Simulation summary

Crystal & Space group & System & Method & Remark & Result & experiment \\
\hline
HfSn$_3$Zr$_4$O$_2$ & Fmmm & - & LDA & doubtful: it includes the strain energy of another functional's geometry & formation energy from the elements -1.13 eV per atom & - \\
CsH$_2$As & Amm2 & - & GGA-PBEsol & - & static dielectric constant 9.7 & - \\
CsAgAsCl$_6$ & C2 & -0.5% uniaxial strain parallel to [001] & r2SCAN+SOC & doubtful: the average over energy may be far from the value at the Fermi level itself, and can even change the other way & mean density of states in a window of roughly ±0.2 eV centred on E$_F$ 0.577 states/eV per atom & - \\
Sr$_4$Zr$_3$PbO$_{12}$ & P-1 & - & SevenNet-0 (machine-learned potential) & - & bulk modulus 137 GPa & - \\
Nb2MnVPt4 & Cmmm & - & HISS & - & mean atomic volume 15.4 Å3/atom & - \\
MgBeSe$_2$ & I-42d & - & GGA-PBEsol & - & elastic modulus C$_{33}$ 71.20 GPa; elastic modulus C$_{44}$ 38.61 GPa; VRH Poisson's ratio 0.308; longitudinal acoustic velocity (polycrystalline average) 5.074 km s⁻¹; transverse wave speed c$_T$ in a polycrystalline solid 2.670 km s⁻¹; Debye temperature from elastic constants 322.1 K & - \\
KNa$_2$Au$_3$P$_2$ & R-3m & under +1.5% shear between [1-100] and [0001] & DSH & - & calculated minimum direct energy gap 1.495 eV & - \\
SrAg$_2$SnSi & I4mm & - & r²SCAN & without LO-TO splitting & highest-frequency Γ mode without LO–TO splitting 285 cm^-1 & - \\
LuAgF$_4$ & P4/mmm & - & GGA-PBEsol & - & elastic modulus C$_{33}$ 133.0 GPa; elastic modulus C$_{44}$ 17.18 GPa; median ħω of optical transitions 11.18 eV; VRH Poisson's ratio 0.349; longitudinal acoustic velocity (polycrystalline average) 4.279 km s⁻¹; transverse wave speed c$_T$ in a polycrystalline solid 2.061 km s⁻¹ & - \\
CsTlBa$_2$Br$_6$ & R3 & - & HSE06 & - & calculated minimum direct energy gap 5.317 eV & - \\
Cd$_5$STe$_2$Se$_2$ & P1 & - & HISS & - & orientationally averaged effective hole mass (harmonic average) 0.334 m_e; highest zone-center phonon frequency of the computed cell 264.4 cm^-1; ΔE$_{mix}$ vs. I-4 Cd$_5$STe$_4$ and I-4 Cd$_5$SSe$_4$ 7.084 meV/atom & - \\
ScHfZnSn & P4mm & - & GGA-PBEsol & - & mean atomic volume 19.5 Å3/atom & - \\
MgCd$_2$Se$_3$ & Cc & - & LDA & - & calculated minimum direct energy gap 1.111 eV & - \\
LiYPdSi & F-43m & - & GGA-PBEsol & - & lowest optical phonon frequency at Γ (imaginary shown as negative) 161.0 cm^-1; optical birefringence (extraordinary minus ordinary) 0.000 & - \\
Nb2FePtSn2 & I-42d & -3% biaxial strain in the (100) plane & r2SCANh & - & calculated energy band gap 1.05 eV & - \\
BaPb3S4 & Cmmm & +1.6% uniaxial strain along [010] & DSH & - & calculated minimum direct energy gap 1.508 eV & - \\
Hf3TiCN3 & Pm-3m & - & GGA-PBEsol & - & mean atomic volume 11.2 Å3/atom & - \\
Cs$_2$RbWBr$_6$ & Fm-3m & - & GGA-PBEsol & without LO-TO splitting & highest-frequency Γ mode without LO–TO splitting 211 cm^-1 & - \\
C40 CrSi2 & P6222 & +4.5% uniaxial strain along [11-20] & r²SCAN & - & mean atomic volume 11.9 Å3/atom & unstrained CrSi2 (P6422): volume 12.02 Å³/atom (diffraction) \\
SnO2 & C2/m & - & r2SCAN+D3(BJ) & - & calculated minimum direct energy gap 1.890 eV & SnO2 (P42/mnm): band gap 3.6 eV (bulk) \\
Sr2ZrTiN4 & P4mm & - & LDA & - & calculated energy band gap 0.78 eV & - \\
molybdenum dinitride (MoN$_2$) & P6$_3$/mmc & at p = 10 GPa & mBEEF & - & mean atomic volume 9.1 Å3/atom & - \\
TiSn$_2$Se$_6$ & C2/m & - & LDA & doubtful: it includes the strain energy of another functional's geometry & formation energy from the elements -0.53 eV per atom & - \\
BeCdGeS4 & I-4 & - & HSE06 & - & formation energy from the elements -0.69 eV per atom & - \\